Crystal; Symmetry; Case; Functional; Remark; Result; experiment
dinickel boride (Ni₂B); I4/mcm; -; BEEF-vdW; -; density of states within about 0.4 eV of the Fermi level 0.651 states/eV per atom; -
TaVB₄(112̄0) surface; P6/mmm; film thickness 9.1 Å; r2SCAN; -; work function 4.9 eV; -
Cr₄SnS₈(001) surface; F4̄3m; film thickness 5.0 Å; HSEsol; -; net magnetic moment 0.9 μB/atom; -
rock-salt LaAs; Fm-3m; -; r2SCAN; -; volume 30 Å³/atom; volume 28.72 Å³/atom (diffraction)
Ba₃CaTe₄; P2/c; neutral barium vacancy defect (site 2 of 3), 32-atom host supercell; PBEsol; doubtful: the moment doesn't fit the electron count, so bands are partly filled on this k-mesh; "calculated widest gap near the Fermi level 1.440 eV; calculated gap between filled and empty levels 0.000 eV"; -
InGa3Sb4; Pm; -; HSE06; -; "calculated widest gap near the Fermi level 0.315 eV; calculated gap between filled and empty levels 0.315 eV"; Ga0.75In0.25Sb (alloy, F-43m): band gap 0.5 eV (polycrystal, 300 K, electrical and optical)
Rh2Co5Ni; R3m; -; PBEsol; -; "density of states within about 0.2 eV of the Fermi level 1.256 states/eV per atom; spin polarisation near the Fermi level -33.38 %; largest spin moment on one atom 1.809 μB"; -
CaTi₂Ir₂; I4/mmm; -; PBEsol; -; density of states within about 0.4 eV of the Fermi level 0.723 states/eV per atom; -
MgSc₃Ru₂; P4/mmm; substitutional platinum on the ruthenium site, 1 out of 8; r2SCAN+rVV10; -; substitution energy -1.5 eV; -
HfTi₃V₂Si₄Ge₂; Pmm2; -; PBEsol; -; "density of states within about 0.4 eV of the Fermi level 0.683 states/eV per atom; highest zone-centre vibration of the computed cell 387.6 cm⁻¹"; -
Sr4Cu2Al3; C2/m; (010) surface, 8.0 Å film; optPBE-vdW; -; density of states within about 0.2 eV of the Fermi level 0.728 states/eV per atom; -
MnFe8Pt2Pd; Pm; -; HSE06; not the ground state; "density of states within about 0.4 eV of the Fermi level 0.336 states/eV per atom; spin polarisation near the Fermi level -51.99 %; largest spin moment on one atom 4.003 μB"; -